First-principles data

compound; space group; system; theory; remark; result; lab value
rutile NiF2; -; -; PBEsol+SOC; not the ground state; "max. atomic spin moment ms 1.696 μ_B; maximum magnitude of the site-projected orbital moment 0.158 μ_B"; ordered moment = 2 μB (rutile, for Ni)
Ca2RhZnO6; No. 12; pressurized to 5 GPa; DFT (PBEsol); -; V/N 11.1 A^3/atom; -
MgTaRuAu; F-43m; on the lattice of MgTaRuIr; r2SCAN meta-GGA; -; "mean nearest-neighbour (NN) spacing 2.701 Å; mean distance d_avg of the 8 nearest atoms from the Au site 2.701 Å"; -
C20H12N4NiS8; No. 2; pressurized to 4 GPa; rVV10; -; "density of states within about 0.4 eV of the Fermi energy 0.102 states/eV per atom; DOS spin polarization near EF -2.58 %; max. atomic spin moment ms 0.143 μ_B"; -
HfTiVTa2C5; Pm; +2.4% biaxial strain in the (001) plane; r2SCAN meta-GGA; -; "density of states within about 0.4 eV of the Fermi energy 0.317 states/eV per atom; E(ε) − E(0) 22.12 meV atom⁻¹; average in-plane normal stress (+ tensile, − compressive) 13.18 GPa"; -
C18H16N2O4; No. 2; (100) biaxial strain, ε = -1%; r2SCAN+D3(BJ); -; V/N 9.1 A^3/atom; unstrained C18H16N2O4 (P-1): volume = 9.92 Å³/atom (293 K, diffraction)
monoclinic wolframite-type CuWO4; -; -; r2SCAN meta-GGA; not the ground state; formation energy per atom -1.78 eV/atom; CuWO4 (P-1): formation enthalpy = -1105 kJ/mol (298 K)
Po3Sb2; No. 166; -; PET-MAD-S 1.6+D3(BJ) (machine-learned potential); without LO-TO splitting; maximum zone-center phonon frequency (no LO-TO splitting) 139 1/cm; -